Simulation summary

NbLuO₄ in I4₁/amd, no. 141, under 6 GPa
functional: r2SCAN meta-GGA
theoretical energy gap: 4.48 eV

CdBeGe₂P₄ in I-4, no. 82
functional: GW (G₀W₀@PBE)
theoretical lowest direct bandgap: 1.960 eV

Ni₇Mn in Fm-3m, no. 225
functional: HSE03
wavenumber of the lowest-lying optical phonon at the Brillouin zone centre (negative if imaginary): 133.1 1/cm

AlInPAs in P3m1, no. 156, under 1 GPa
functional: HSE06 hybrid DFT
theoretical lowest direct bandgap: 2.122 eV

SrHSI in P6₃mc, no. 186
functional: DFT-LDA
remark: doubtful: it relaxed to a cell whose proportions differ from the given one's by over 8%
V/N: 27.5 Å^3/atom

TiSi₃C₄ in R3m, no. 160, under 16 GPa
functional: RS-DDH
theoretical lowest direct bandgap: 2.295 eV

chalcopyrite SnCdAs₂, uniaxial strain ε = +3% along [110]
functional: DFT (PBEsol)
remark: without LO-TO splitting
highest optical phonon frequency at Γ: 219 1/cm

CdCN₂ in R-3m, no. 166, uniaxial strain ε = -0.75% along [1-100]
functional: DFT (PBEsol)
V/N: 13.1 Å^3/atom
expt.: unstrained CdCN2 (R-3m): volume = 13.10 Å³/atom (diffraction)

Cs3KAu2P2 in Pm
functional: DFT (PBEsol)
V/N: 32.1 Å^3/atom

GaAuBa₄ in P4/mmm, no. 123
functional: WC
V/N: 38.7 Å^3/atom

LiLa2NbO6 in P21/c
functional: DFT-LDA
average electron effective mass: 1.96 m_e

AuNaS₃ in C2/c, no. 15
functional: HSEsol
average electron effective mass: 0.49 m_e

InLiS₂ in P-3m1, no. 164
functional: r2SCAN meta-GGA
average electron effective mass: 0.42 m_e

InZn₂Pt in I-4m2, no. 119, with the lattice vectors of PtAu₂In
functional: r2SCAN+SOC
electronic density of states near the Fermi level (within about 0.2 eV): 0.272 states/eV per atom
average band velocity magnitude at E_F: 8.518 10⁵ m/s

Pb7S2SeTe4 in R3m
functional: DFT (PBEsol)
V/N: 30.3 Å^3/atom

CsZnTlF4 in I4mm
functional: r2SCAN meta-GGA
wavenumber of the lowest-lying optical phonon at the Brillouin zone centre (negative if imaginary): 36.41 1/cm
⟨ε_∞⟩: 2.776
long-wavelength refractive index n_∞ averaged over polarisation directions: 1.666
double refraction (n_e − n_o): -0.039

YFe2S3 in P-3m1
functional: DFT (PBEsol)
remark: not the ground state; without LO-TO splitting
highest optical phonon frequency at Γ: 312 1/cm

Zn₂Ag₂CaBa in P-3m1, no. 164
functional: PET-MAD-S 1.6 (machine-learned potential)
wavenumber of the lowest-lying optical phonon at the Brillouin zone centre (negative if imaginary): 58.64 1/cm

NaK₂RbBr₄ in P2/m, no. 10
functional: DFT-LDA
average electron effective mass: 0.34 m_e

Sc₂Ba₂O₅ in P4/mmm, no. 123, under 3 GPa
functional: DFT-LDA
theoretical energy gap: 1.55 eV

YPtAu2 in I4/mmm
functional: DFT (PBEsol)
V/N: 18.2 Å^3/atom

ZrPdAuSn in F-43m
functional: HSE06 hybrid DFT
C44: 57.81 GPa
Voigt-Reuss-Hill Poisson ratio ν_VRH: 0.435

AgCu₅ in F-43m, no. 216
functional: DFT (PBEsol)
formation enthalpy: 0.13 eV/atom

KRb₄H₅ in R-3m, no. 166, ε_biax = -1% in the (0001) plane
functional: r2SCAN meta-GGA
strain perpendicular to the (0001) plane: 0.635 %